Simulation summary

r2SCAN+D3 predicts that chalcopyrite InAgSe2 (space group I-42d) has a lattice constant a of 6.125 Å and a lattice constant c of 11.776 Å. As measured, it has a = 6.091, c = 11.712 Å (chalcopyrite).

PBE0 predicts that GdScS3 (space group Pnma) has a formation energy of -2.2 eV/atom.

r2SCAN-L gives beta-Na2S2 (space group P6_3/mmc) a volume of 22 Å³/atom. In experiments on Na2S2 (R-3m), the volume is 26.23 Å³/atom (diffraction).

BLYP gives BaY2CuO5 (space group Pnma) a spin moment of Cu of 0.53 μB. Experimentally, it has an ordered moment of 0.55 μB (orthorhombic Pnma, for Cu, neutron diffraction).